Computed values

[r²SCAN+U] LiBa2ScO4 (space group P4/mmm): V/N = 17 Å³ per atom
[HSEsol] olivine-type cadmium orthogermanate: V/N = 13 Å³ per atom [experiment: volume = 13.54 Å³/atom (diffraction)]
[r²SCAN+U] modified spinel cobalt orthosilicate: V/N = 10 Å³ per atom [experiment: volume = 9.87 Å³/atom (diffraction)]
[r2SCAN] SrCu9Zn2 (space group I41/amd, no. 141): V/N = 14 Å³ per atom